AlPO4-20: calculated and measured properties

Volume
- calculated, r²SCAN+rVV10: 18.96 Å³/atom
- calculated, r²SCAN: 19.39 Å³/atom
- expt.: 20.21 Å³/atom (20 K, diffraction)
- expt.: 20.62 Å³/atom (295 K, diffraction)